1. SnSSe (#156), ultrathin sheet, 3L: LDA (remark: doubtful) electron affinity (EA) 5.6 eV
2. ordered Ge0.25Si0.75O2 (#65), Sb substitutional on Si (SbSi) (site 2 of 2), 8.33% Sb-doped: LDA calculated maximum gap around the Fermi energy 2.538 eV, calculated HOMO-LUMO gap 0.000 eV
3. CaAl2Ge2 (#164), (10-11) facet, t_film = 9.7 Å: PBEsol (remark: doubtful) electronic density of states near the Fermi level (within about 0.2 eV) 0.075 states/eV per atom
4. chalcopyrite CuInS2 (#122): MACE-MPA-0 (machine-learned potential) average volume per atom 22 A^3/atom [measured: volume = 21.22 Å³/atom (diffraction)]
5. beta-LiAl (#227), (110) facet, t_film = 11.2 Å: PBE electronic density of states near the Fermi level (within about 0.2 eV) 0.242 states/eV per atom
6. NiAl (#166), neutral interstitial C (C_i), 32-atom supercell: LDA electronic density of states near the Fermi level (within about 0.4 eV) 0.481 states/eV per atom
7. Si-I, neutral interstitial Li (Li_i), supercell size: 54 atoms, reference: pure elements: LDA (remark: doubtful: it includes the strain energy of another functional's geometry) energy of formation 0.0 eV
8. TiTaAl4 (Amm2), (010) surface, 3.9 Å film: PBEsol electronic density of states near the Fermi level (within about 0.2 eV) 0.725 states/eV per atom
9. Al3PAsSb (#156), neutral interstitial O (O_i), supercell size: 24 atoms, reference: pure elements: TPSS (remark: doubtful: it includes the strain energy of another functional's geometry) energy of formation -2.3 eV
10. ordered Zr0.5Ti0.5O2, slab model of the (001) surface, approximately 8 Å in thickness, {001}-oriented in the parent tetragonal frame, selenium in place of the outermost oxygen: PBE electron affinity (EA) 5.1 eV
11. GeS (#160): rev-vdW-DF2 elastic stiffness coefficient c44 40.03 GPa, Poisson's ratio (Voigt–Reuss–Hill average) 0.232, longitudinal sound velocity vl (polycrystalline) 4.457 km/s, polycrystalline shear wave velocity 2.633 km/s, elastic Debye temperature θD 314.3 K
12. MgSiO3 ilmenite: HSE06@PBE calculated E_gap 8.1 eV [measured: MgSiO3 (enstatite, Pbca): band gap = 8.8 eV (300 K, normal-incidence specular reflectance)]
13. RbAuO (#139), (110) facet, t_film = 14.0 Å: HSE06@PBE calculated smallest direct gap 2.914 eV
14. B1 PbTe, Bi substitutional on Te (BiTe), substitution level 1/16: r²SCAN (remark: doubtful) substitutional energy 1.6 eV
15. matlockite (PbFCl) (P4/nmm), (100) surface, 8.1 Å film: PET-MAD-S 1.6 (machine-learned potential) surface energy γ 0.3 J m-2
16. TiMo7 (#65), Nb substitutional on Mo (NbMo) (site 1 of 4), 14.3% Nb-doped: PBEsol electronic density of states near the Fermi level (within about 0.4 eV) 0.627 states/eV per atom
17. PdNiSi2 (#11), (001) facet, t_film = 5.8 Å: MACE-MPA-0 (machine-learned potential) surface energy γ 1.5 J m-2
18. 3C-Ag, (111) facet, t_film = 4.7 Å: PBE (remark: doubtful) electronic density of states near the Fermi level (within about 0.2 eV) 0.299 states/eV per atom
19. IrPtSi2, slab model of the (100) surface, roughly 7 angstroms thick, using the ordered phase's crystallographic axes, outermost iridium atoms replaced by ruthenium: optB88-vdW electronic density of states near the Fermi level (within about 0.2 eV) 0.562 states/eV per atom
20. rhombohedral CsGeBr3 (#160), neutral Br vacancy (VBr), supercell size: 35 atoms, reference: pure elements: PBEsol energy of formation 2.7 eV
21. ordered NbS0.5Se1.5 (#156), P substitutional on S (PS), substitution level 1/4: PBE+D3(BJ) lattice parameter a 3.422 Å, length of lattice vector c 12.30 Å, mean distance between the dopant and its 3 nearest neighbours 2.441 Å, lattice volume change on a per-atom basis 0.753 %
22. ScAlBr2Cl4 (#2): PW91 (remark: doubtful: it includes the strain energy of another functional's geometry) heat of formation -1.7 eV/atom
23. ScGe2SbTe5 (#156), Mg substitutional on Sb (MgSb), substitution level 1/4: rev-vdW-DF2 lattice parameter a 4.190 Å, length of lattice vector c 17.15 Å, mean distance between the dopant and its 6 nearest neighbours 3.021 Å, lattice volume change on a per-atom basis -0.637 %
24. ordered In0.5Ga0.375Al0.125N (#156), neutral antisite In on the Ga sublattice (InGa) (site 3 of 3), supercell size: 48 atoms, reference: pure elements: r²SCAN energy of formation 0.8 eV